When Au2ZnSnSeTe3 in No. 8 is calculated with r²SCAN (remark: without LO-TO splitting), the top optical phonon is 191 cm⁻¹. We ran GGA-PBEsol on Sb3AlNAs3 in No. 8 (-1.5% biaxial strain in the (001) plane) (remark: without LO-TO splitting) and found that its top optical phonon is 664 cm⁻¹. We ran PET-OMat-S (machine-learned potential) on SrPb3Te4 in No. 65 (remark: without LO-TO splitting) and found that its top optical phonon is 116 cm⁻¹. We ran r²SCAN on Zr5TiSn2 in No. 139 (+3% shear strain between [001] and [110]) (remark: without LO-TO splitting) and found that its top optical phonon is 207 cm⁻¹. We ran r2SCAN+D3(BJ)-ATM on InGaB2N4 in No. 38 (remark: without LO-TO splitting) and found that its top optical phonon is 949 cm⁻¹. When CN in Pnnm (-3% biaxial strain in the (010) plane) is calculated with HISS (remark: without LO-TO splitting), the top optical phonon is 1562 cm⁻¹. When unstrained CN (Pbca) is measured, the highest zone-centre phonon is 2340 cm⁻¹ (20 K, Raman spectroscopy). We ran PET-OMAD-S (machine-learned potential) on SrAuCuSi2 in No. 119 (+0.8% uniaxial strain along [001]) (remark: without LO-TO splitting) and found that its top optical phonon is 361 cm⁻¹. We ran GGA-PBEsol on LiFeF6 in No. 148 (+5.4% shear strain between [0001] and [11-20]) (remark: without LO-TO splitting) and found that its top optical phonon is 664 cm⁻¹. We ran HSE on Ba2SrPbPt2O6 in No. 8 (+1.6% biaxial strain in the (010) plane) (remark: without LO-TO splitting) and found that its top optical phonon is 619 cm⁻¹. We ran HISS on Ti2VAu in P42/mmc (remark: without LO-TO splitting) and found that its top optical phonon is 375 cm⁻¹. We ran HSE on MgVO3 in Cmcm (+1.6% biaxial strain in the (100) plane) (remark: without LO-TO splitting) and found that its top optical phonon is 997 cm⁻¹. We ran rVV10 on BiSBr in No. 156 (remark: without LO-TO splitting) and found that its top optical phonon is 243 cm⁻¹. Experimentally, BiSBr (Pnma) has a highest zone-centre phonon of 286.7 cm⁻¹ (Raman spectroscopy). We ran SevenNet-0 (machine-learned potential) on BiZnAsO in R-3m (remark: without LO-TO splitting) and found that its top optical phonon is 347 cm⁻¹. When Zr2Ti2Ru in No. 166 is calculated with r²SCAN (remark: without LO-TO splitting), the top optical phonon is 245 cm⁻¹. We ran HSE on Mg2Pb2SeTe3 in No. 115 (remark: without LO-TO splitting) and found that its top optical phonon is 262 cm⁻¹. We ran MACE-MPA-0 (machine-learned potential) on BaPt2Au4 in No. 139 (remark: without LO-TO splitting) and found that its top optical phonon is 146 cm⁻¹.